{"compound": "spinel Y2MgSe4", "system": "Mg-on-Y antisite (Mg_Y), at the chemical potential limit most favorable to the defect", "method": "r2SCAN+rVV10 with HSE06 band edges", "remark": "further charges may be stable", "formation energy in the +1 charge state with the Fermi level at the valence band maximum [eV]": 1.68, "formation energy in the 0 charge state with the Fermi level at the valence band maximum [eV]": 1.32, "formation energy in the -1 charge state with the Fermi level at the valence band maximum [eV]": 1.75}
{"compound": "4H-SiC", "space_group": "P63mc", "system": "F on C's site next to vanadium (V, which isn't a vacancy) on Si's site", "method": "HSE06", "remark": "F_C–V_Si(+4) may not be converged; shallow levels aren't counted", "maximum stable charge [e]": 4}
{"compound": "Cu2CdSiTe2Se2", "space_group": "Fmm2", "system": "Li on Cd's site, in the growth that favours it most", "method": "r2SCAN+rVV10 with HSE06 band edges", "defect formation energy E^f for a mid-gap Fermi level [eV]": 0.09}
{"compound": "β-magnesium molybdate", "system": "Mo-on-Mg antisite (Mo_Mg), on the 4i (0.2, 0, 0.36) site", "method": "HSE06", "remark": "further charges may be stable", "(4+/3+) defect level above the top of the valence band [eV]": 0.32, "(4+/3+) defect level below the bottom of the conduction band [eV]": 4.88, "(3+/2+) defect level above the top of the valence band [eV]": 1.07, "(3+/2+) defect level below the bottom of the conduction band [eV]": 4.13, "(2+/1+) defect level above the top of the valence band [eV]": 2.22, "(2+/1+) defect level below the bottom of the conduction band [eV]": 2.98}
{"compound": "M'-yttrium orthotantalate", "space_group": "P2/c, monoclinic", "experiment": "optical gap = 5.1 eV (at an unstated temperature, from absorption and luminescence, on a powder); YTaO4 (C2/c): optical gap = 5.0 eV (single crystal, absorption edge from Tauc plots of polarized transmittance)", "method": "r2SCAN", "theoretical direct band gap [eV]": 4.98, "theoretical fundamental gap including spin–orbit effects [eV]": 4.56}
{"compound": "(Ga0.625Y0.375)2Se3", "space_group": "Cc, monoclinic", "system": "random solid solution", "method": "r2SCAN", "remark": "The cell didn't keep the structure that is given, since its atoms moved up to 2.6 Å from their sites, so its values are those of a distorted form", "V/N [A^3/atom]": 27.3}
{"compound": "Si (elemental silicon)", "system": "Zn-P pair (Zn_Si–P_Si)", "method": "HSE06", "association energy for (P_Si-Zn_Si)⁰ formed from P_Si¹⁺ + Zn_Si¹⁻ (energy released on pairing) [eV]": 1.06, "association energy for (P_Si-Zn_Si)¹⁻ formed from P_Si¹⁺ + Zn_Si²⁻ (energy released on pairing) [eV]": 1.37}
{"compound": "α-aluminium oxide", "space_group": "R-3c, rhombohedral", "system": "Gd on the Al site (Gd_Al)", "method": "r2SCAN with HSE06 band edges", "PL FWHM (300 K, electron capture, initial charge +1) [eV]": 0.90}
{"compound": "Al2Te5", "space_group": "Cmc21", "method": "r2SCAN+rVV10", "E_vac − E_CBM (monolayer) [eV]": 3.58, "out-of-plane distance between a layer's outermost nuclei [Å]": 4.10, "bulk layer spacing d [Å]": 6.91, "shortest interlayer contact distance d_min [Å]": 3.87}
{"compound": "La2ZrS5", "space_group": "Pnma", "system": "(100) surface, ending in S over S and 2 La", "method": "r2SCAN", "outward shift δz of outer S atoms with respect to mid-slab [Å]": 0.06}
{"compound": "monoclinic HfTe3 (hafnium tritelluride)", "space_group": "P21/m, monoclinic", "system": "(10-1) facet, top layer Te, then 2 Te", "method": "r2SCAN+rVV10", "outward shift δz of outer Te atoms with respect to mid-slab [Å]": -0.03}
{"compound": "Ca2FeGaO5", "space_group": "Pnma", "system": "(001) surface, ending in 2 O over O, from the bulk band edges", "method": "HSE06", "ionization potential [eV]": 6.31}